{"compound": "Li3Ga2", "space_group": "R-3m, No. 166", "method": "revPBE", "electronic density of states near the Fermi level (within about 0.2 eV) [states/eV per atom]": 0.184}
{"compound": "HfZrC", "space_group": "R3m", "method": "LDA", "electronic density of states near the Fermi level (within about 0.2 eV) [states/eV per atom]": 0.476, "average electron speed at the Fermi level [10⁵ m/s]": 4.038}
{"compound": "γ′-TaCo3", "system": "uniaxially strained by +2% along [001], zero transverse strain", "method": "r2SCAN", "electronic density of states near the Fermi level (within about 0.2 eV) [states/eV per atom]": 0.709, "average electron speed at the Fermi level [10⁵ m/s]": 2.930, "free-carrier plasma energy averaged over all directions [eV]": 4.342, "in-plane Drude plasma frequency [eV]": 4.309, "intraband plasma frequency ωp (E ∥ c) [eV]": 4.407, "direction-averaged ρλ [10⁻¹⁶ Ω m²]": 11.01}
{"compound": "C15 LaIr2", "method": "PBEsol", "remark": "doubtful", "electronic density of states near the Fermi level (within about 0.2 eV) [states/eV per atom]": 0.534}
{"compound": "TiCuAl", "space_group": "I4mm, No. 107", "method": "PBEsol", "electronic density of states near the Fermi level (within about 0.2 eV) [states/eV per atom]": 0.716, "average electron speed at the Fermi level [10⁵ m/s]": 2.950, "GH [GPa]": 68.13, "Young's modulus (Voigt–Reuss–Hill average) [GPa]": 174.7, "elastic constant C11 [GPa]": 182.5, "elastic constant C12 [GPa]": 104.8}
{"compound": "HfTaC", "space_group": "P3m1, No. 156", "system": "keeping the HfMoC lattice", "method": "WC", "electronic density of states near the Fermi level (within about 0.2 eV) [states/eV per atom]": 0.837, "average electron speed at the Fermi level [10⁵ m/s]": 3.317}
{"compound": "Y2C", "space_group": "R-3m, No. 166", "system": "-3% (0001) biaxial strain, out-of-plane dimension fixed", "method": "PBEsol", "electronic density of states near the Fermi level (within about 0.2 eV) [states/eV per atom]": 0.840, "average electron speed at the Fermi level [10⁵ m/s]": 2.481, "free-carrier plasma energy averaged over all directions [eV]": 2.902, "in-plane Drude plasma frequency [eV]": 3.224, "intraband plasma frequency ωp (E ∥ c) [eV]": 2.117, "direction-averaged ρλ [10⁻¹⁶ Ω m²]": 16.65}
{"compound": "hexagonal close-packed Y", "system": "pressure: 4.5 GPa", "method": "PW91", "electronic density of states near the Fermi level (within about 0.2 eV) [states/eV per atom]": 1.885, "average electron speed at the Fermi level [10⁵ m/s]": 2.683}
{"compound": "ZrHf3C4", "space_group": "Pmmm", "system": "on the lattice of ZrTa3C4", "method": "PBEsol", "electronic density of states near the Fermi level (within about 0.2 eV) [states/eV per atom]": 0.138}
{"compound": "W", "space_group": "Im-3m, No. 229", "system": "-3% (001) biaxial strain", "method": "PBEsol", "electronic density of states near the Fermi level (within about 0.2 eV) [states/eV per atom]": 0.479, "average electron speed at the Fermi level [10⁵ m/s]": 8.538, "free-carrier plasma energy averaged over all directions [eV]": 8.334, "in-plane Drude plasma frequency [eV]": 8.432, "intraband plasma frequency ωp (E ∥ c) [eV]": 8.135, "direction-averaged ρλ [10⁻¹⁶ Ω m²]": 6.895, "experiment": "W (Im-3m): product of resistivity and mean free path = 10.1 10⁻¹⁶ Ω m² (film, by Fuchs' model, Fuchs-Sondheimer fit of resistivity against thickness); unstrained W (Im-3m): plasma energy = 7 eV (infrared surface-wave interferometry), plasma energy = 6.4 eV, plasma energy = 6.41 eV (Drude fit by eye to infrared optical constants)"}
{"compound": "Ni3PdIn2", "space_group": "P-6m2", "method": "PBEsol", "electronic density of states near the Fermi level (within about 0.2 eV) [states/eV per atom]": 0.861, "GH [GPa]": 44.69, "Young's modulus (Voigt–Reuss–Hill average) [GPa]": 120.8, "elastic constant C11 [GPa]": 204.6, "elastic constant C12 [GPa]": 126.0, "elastic constant C13 [GPa]": 80.93}
{"compound": "Zr3MoAl2N2", "space_group": "P3m1", "method": "r2SCAN", "electronic density of states near the Fermi level (within about 0.2 eV) [states/eV per atom]": 0.368}
{"compound": "rock-salt HfC", "method": "PBE", "electronic density of states near the Fermi level (within about 0.2 eV) [states/eV per atom]": 0.142}
{"compound": "TiAl2", "space_group": "Cmcm, No. 63", "method": "PW91", "electronic density of states near the Fermi level (within about 0.2 eV) [states/eV per atom]": 0.724}
{"compound": "TiWC", "space_group": "P3m1, No. 156", "method": "PBEsol", "electronic density of states near the Fermi level (within about 0.2 eV) [states/eV per atom]": 0.344, "average electron speed at the Fermi level [10⁵ m/s]": 2.195, "GH [GPa]": 125.8, "Young's modulus (Voigt–Reuss–Hill average) [GPa]": 324.4, "elastic constant C11 [GPa]": 476.1, "elastic constant C12 [GPa]": 170.6}
{"compound": "hcp Mg", "space_group": "P63/mmc, No. 194", "method": "PBE", "electronic density of states near the Fermi level (within about 0.2 eV) [states/eV per atom]": 0.430, "average electron speed at the Fermi level [10⁵ m/s]": 9.420}